Chevrel-phase Mo6SnSe8, neutral vacancy on the Mo sublattice (VMo), 30-atom cell by r2SCAN -> DOS within ~0.4 eV of EF 0.436 states/eV per atom
Au4CuSn3 (P-6m2), neutral Cu-on-Sn antisite (CuSn) (site 1 of 2), 32-atom cell by HSE06 -> DOS within ~0.4 eV of EF 0.344 states/eV per atom
D019 Mn3Ge by HSE12s -> DOS within ~0.4 eV of EF 0.481 states/eV per atom, spin polarization P close to the Fermi level -58.63 %, maximum spin magnetic moment on a single atom 4.187 μ_B; vs experimental value: ordered moment = 2.2 μB (hexagonal, breathing kagome, for Mn, 10 K, polarized neutron diffraction)
MnCo2Sn (P4/mmm), Ge substituting for Sn, 12.5% Ge by PBEsol -> DOS within ~0.4 eV of EF 0.541 states/eV per atom, spin polarization P close to the Fermi level 33.01 %, net spin magnetic moment per cell 40.01 μ_B, maximum spin magnetic moment on a single atom 3.187 μ_B
Zr3O (P6322), Re-for-Zr substitution (ReZr), 1 in 18 by PBEsol -> DOS within ~0.4 eV of EF 0.670 states/eV per atom
Pd2MgAl (P4/mmm) by MS1 -> DOS within ~0.4 eV of EF 0.360 states/eV per atom
MgIrZn (C2/m), neutral Ir-on-Mg antisite, 36-atom cell by r2SCAN -> DOS within ~0.4 eV of EF 0.524 states/eV per atom
Hf4CuSi (P4/mcc) by r²SCAN+D3(BJ) -> DOS within ~0.4 eV of EF 0.884 states/eV per atom